DFT results

| formula | space group | system | functional | result | lab value |
|---|---|---|---|---|---|
| TbPdIn | P-62m | - | r2SCAN+rVV10 | elongation ratio of the Wulff shape 1; flatness of the Wulff polyhedron 1.069; relative area of the most exposed facet family in the Wulff construction 46 %; weighted surface energy γ̄ (Wulff shape) 1.42 J/m^2; formation energy at a particle size of 5 nm -0.687 eV per atom; sphericity of the equilibrium crystal shape 0.96 | - |
| orthorhombic Sr2ScGaO5 | - | - | HSE06 with spin-orbit coupling where it matters, at 300 K | electron density-of-states effective mass (HSE06) 0.46 m_e | - |
| litharge (PbO) | - | - | r2SCAN+rVV10 | mean atomic volume 20 Å3/atom | volume 19.68 Å³/atom (77 K, diffraction) |
| ordered Sn0.5Ge0.5 | F-43m | (210) slab | RPBE | work function Φ 4.2 eV | - |
| Th5As4Se | Immm | - | r2SCAN+rVV10 | net magnetic moment μ 0.0 μ_B/atom | - |
| wurtzite-stannite Ag2ZnGeS4 | - | - | r2SCAN+rVV10 | theoretical Eg 1.2 eV | Ag2ZnGeS4 (tetragonal, I-42m): band gap 2.5 eV |
| MnV2O5 | Cmcm | - | r2SCAN+rVV10 | formation energy from the elements -2.5 eV per atom | - |
| FeCo6In3 | P2_1/m | (102) slab | r²SCAN | work function Φ 4.2 eV | - |
| AgAu7 | Fm-3m | (111) slab | the study of adsorption in HSE06 (starting from r2SCAN's structures) | H adsorption energy (HSE06) 0.138 eV; energy of adsorption of CO from the Heyd–Scuseria–Ernzerhof (HSE06) functional -0.14 eV; atomic hydrogen adsorption energy minus CO adsorption energy with the HSE06 hybrid functional 0.28 eV | - |
| K5La4Si4O16F | I-4 | - | PBEsol ΔSCF, scaled to measurement | estimated lowest 4f→5d absorption energy of Ce³⁺ 3.89 eV | - |
| Na2CaP2O7 | P-1 | - | HSE06 | theoretical Eg (direct) 6.97 eV | - |
| HoAgTeS | P3m1 | - | r²SCAN | r2SCAN electronic dielectric constant 7.68 | - |